When HfVNi2Ge2 (Pmm2) (2 + 2 superlattice) is calculated with r2SCAN meta-GGA, the net magnetization is 0.29 μB/atom.
We ran DFT (PBEsol) on MgIr2CoC (P4/mmm, tetragonal) (remark: doubtful) and found that its maximum spin magnetic moment on a single atom is 0.279 Bohr magnetons.
We ran DFT (PBEsol) on CsRbKCu3AsP (R3m, rhombohedral) (2 + 2 superlattice) and found that its CBM effective mass is 0.50 mₑ.
When HfZrTi2Ge2 (P21/m, monoclinic) (2 + 2 superlattice) is calculated with r2SCAN meta-GGA, the electronic DOS in a window of about ±0.4 eV centered on the Fermi energy is 0.749 states/eV per atom.
We ran r2SCAN+rVV10 on hcp titanium and found that its calculated band gap Eg is 0.00 eV. In the lab, it shows a band gap of 0 eV (a metal, no gap).
We ran PBEsol+D3(BJ) on a two-dimensional crystal of Ga2TeSe (two layers, turned 180°, Se over a hollow) (remark: doubtful) and found that its electron affinity χ is 3.81 eV.
We ran r2SCAN meta-GGA on TiIrRh (P2/c) (2 + 2 superlattice) and found that its electronic DOS in a window of about ±0.4 eV centered on the Fermi energy is 0.645 states/eV per atom.
We ran DFT (PBEsol) on FeCoSi (Pnma) and found that its electronic DOS in a window of about ±0.4 eV centered on the Fermi energy is 0.968 states/eV per atom, its DOS spin polarization near EF is -45.98 % and its maximum spin magnetic moment on a single atom is 1.936 Bohr magnetons.